Calculated properties

According to HSE06 hybrid DFT, Ba2AsBr (space group R-3m, #166) has a calculated least direct gap of 1.78 eV.

At the HSE06 hybrid DFT level, Cs2NaTaS4 (space group Fddd, #70) shows a calculated band gap of 3.83 eV.

According to r2SCAN+rVV10, K2Mn4GeSe3 (space group Amm2, #38) has a density of 4.24 g/cm³ and a cohesive energy of 3.60 eV/atom.

According to r2SCAN+U+rVV10, CoReO4 (space group Cmmm) has a volume of 10.6 Å³ per atom.

According to r2SCAN+U, LiFe2F6 (space group P2) has a formation energy of -2.71 eV per atom.

At the DFT (PBE) level, YNb3O6 (space group P6322, #182) shows a formation energy of -2.72 eV per atom.

According to r2SCAN+rVV10, (C2H10N2)(Br2)Br2 (space group C2/m, #12) has a magnetic moment of 0.00 μB per atom.

At the r2SCAN meta-GGA level, Li2Mn2O5 (space group P-1) shows a volume of 9.0 Å³ per atom.

At the r2SCAN+U fit to orders, mean field level, NiMnF4 (space group P2/c, #13) (transition: Curie) shows a mean-field Curie temperature by the fit to orders of 103 K.

According to r2SCAN meta-GGA, cubic Rb3Bi has a formation energy of -0.46 eV per atom.

According to r2SCAN meta-GGA, RuBe2 (space group P63/mmc, #194) has a shear modulus of 135 GPa and a Young's modulus of 334 GPa.

At the DFT (PBE) level, Ti6OsIr (space group Pm-3, #200) shows a volume of 15.8 Å³ per atom.

At the r2SCAN+rVV10 level, ReCl4 (space group I4/mmm) shows a formation energy of -0.62 eV per atom.

According to r2SCAN meta-GGA, Y8Rh3Si9 (space group Pm, #6) has a formation energy of -0.95 eV per atom.

At the r2SCAN+rVV10 level, LaLuBi (space group I4/mmm, #139) (remark: the magnetic order is undecided) shows a magnetic moment of 0.00 μB per atom.

According to r2SCAN meta-GGA, Gd2CrO6 (space group I-42m) has a largest atomic moment of 6.86 μB, a magnetisation of 0.00 T and a lead of parallel spins over the best other order of -4 meV per magnetic atom.

According to r2SCAN+rVV10, SnS (space group Cmc21) has a volume of 24.7 Å³ per atom. Experiment gives SnS (Pnma) a volume of 24.31 Å³/atom (diffraction).

At the r2SCAN meta-GGA level, Rb2NiP2 (space group Pnma) shows a density of 3.39 g/cm³, an energy above competing phases of 91 meV/atom and a cohesive energy of 3.06 eV/atom.

At the r2SCAN+rVV10 level, KBa2GdTe4 (space group Fmm2) shows a formation energy of -1.79 eV per atom.

According to r2SCAN meta-GGA, YGeAs (space group P3m1, #156) has a formation energy of -0.92 eV per atom.

At the r2SCAN meta-GGA level, KCoO3 (space group Pm-3m, #221) shows a largest atomic moment of 2.37 μB, a magnetisation of 0.87 T, a size of the spin polarisation at Fermi level of 61 % and a lead of parallel spins over the best other order of 212.6 meV per magnetic atom.

According to DFT (PBE), Ir2NbAl (space group Fm-3m) has a volume of 15.5 Å³ per atom.

According to r2SCAN+rVV10, ThZr5Cd2 (space group P4/mmm) has a density of 8.27 g/cm³, an energy above competing phases of 67 meV/atom, a cohesive energy of 4.91 eV/atom and a states at Fermi level of 1.01 per eV per atom.

According to r2SCANh, ZnAl2GeP4 (space group P-42m, #111) has a magnetic moment of 0.00 μB per atom.